Computed values

With r2SCAN, we obtain for AuIn2Pt5 (space group I4/mmm) a cell volume per atom of 16.5 A^3/atom.

Calculations on BAlAs2 (space group Pmm2) (+3% biaxial strain in the (001) plane) with LDA yield a cell volume per atom of 18.1 A^3/atom.

With r2SCAN, we obtain for Co2HfSi2 (space group I4/mmm) a cell volume per atom of 13.1 A^3/atom.

With PBEsol, we obtain for MnIr2 (space group Cmmm) a cell volume per atom of 13.2 A^3/atom.

Calculations on TiWPtAl3 (space group Amm2) with r2SCAN+SOC yield a cell volume per atom of 15.0 A^3/atom.

With OFR2, we obtain for GaPtSrZn2 (space group Imm2) a cell volume per atom of 19.7 A^3/atom.

With PBEsol, we obtain for NbRu3TaW (space group Pm) a cell volume per atom of 15.2 A^3/atom.

Calculations on As4BeGe2Zn (space group I-4) (+0.5% uniaxial strain parallel to [110]) with WC yield a cell volume per atom of 21.1 A^3/atom.

Calculations on A15 PtTi3 (at 4.5 gigapascals) with r2SCAN+SOC yield a cell volume per atom of 15.4 A^3/atom. In the lab, PtTi3 (Pm-3n) at ambient pressure shows a volume of 15.91 Å³/atom (diffraction).

With AM05, we obtain for RuNi (space group Pmmn) a cell volume per atom of 11.9 A^3/atom.

Calculations on BaZn3 (space group P4/mmm) with PBEsol yield a cell volume per atom of 21.5 A^3/atom.

With LDA, we obtain for NiPY (space group P6_3/mmc) a cell volume per atom of 16.0 A^3/atom.

Calculations on Nd2BiO2 (space group I4/mmm) with SevenNet-0 (machine-learned potential) yield a cell volume per atom of 22.8 A^3/atom.

Calculations on BiCuSn (space group P6_3mc) (at 4 gigapascals) with HSE06 (remark: doubtful: it relaxed to a cell whose proportions differ from the given one's by over 8%) yield a cell volume per atom of 23.3 A^3/atom.

Calculations on LaNiPdAs2 (space group I-4m2) (+1.5% biaxial strain in the (110) plane) with HSE06 yield a cell volume per atom of 18.5 A^3/atom.

With r2SCAN, we obtain for LaO3Y (space group P-3m1) (superlattice with 2/2 periodicity) a cell volume per atom of 15.0 A^3/atom.

Calculations on ordered W0.5Mo0.5O3 (space group R3m) (at 4 gigapascals) with revPBE0 yield a cell volume per atom of 13.8 A^3/atom.

Calculations on SbB4P3As2 (space group R3m) (at 6 GPa) with vdW-DF2 yield a cell volume per atom of 15.4 A^3/atom.

Calculations on HfTiPd2W2 (space group Imm2) (+2.25% uniaxial strain along [010]) with PET-OMat-S (machine-learned potential) yield a cell volume per atom of 17.4 A^3/atom.

With MACE-MPA-0 (machine-learned potential), we obtain for CoSn2 (space group Fm-3m) (+0.5% (001) biaxial strain) a cell volume per atom of 19.7 A^3/atom. As measured, unstrained CoSn2 (I4/mcm) has a volume of 18.42 Å³/atom (diffraction).

Calculations on Mg4NiRh (space group I422) with vdW-DF3-opt2 yield a cell volume per atom of 17.6 A^3/atom.

Calculations on Ga4TeSeS2 (space group Cm) (+2% biaxial strain in the (100) plane) with vdW-DF-C09 yield a cell volume per atom of 25.4 A^3/atom.

Calculations on AuP (space group Imma) with PBEsol yield a cell volume per atom of 19.9 A^3/atom.

Calculations on ordered CuIn0.5Ga0.5Se2 (space group I-4) with r2SCAN yield a cell volume per atom of 23.2 A^3/atom.

Calculations on MgO3Si (space group Ibam) with r2SCAN yield a cell volume per atom of 14.0 A^3/atom. Experimentally, MgO3Si (Pbca) has a volume of 10.41 Å³/atom (diffraction).

Calculations on CoMnSnTi (space group F-43m) (+1.5% (001) biaxial strain) with HISS yield a cell volume per atom of 13.6 A^3/atom.

Calculations on IrNiP2Y (space group I-4m2) with MACE-MPA-0 (machine-learned potential) yield a cell volume per atom of 15.1 A^3/atom.

Calculations on B3 MgSe with r2SCAN yield a cell volume per atom of 26.2 A^3/atom.

Calculations on CuAuSn (space group F-43m) with GAM yield a cell volume per atom of 22.4 A^3/atom.

Calculations on B6TaW2 (space group R-3m) (-1.5% uniaxial strain parallel to [11-20]) with PBEsol yield a cell volume per atom of 8.8 A^3/atom.

With TM, we obtain for YIrAl2 (space group Cmcm) a cell volume per atom of 18.6 A^3/atom.

With mBEEF, we obtain for Al2TiW2 (space group P4/mbm) a cell volume per atom of 15.1 A^3/atom.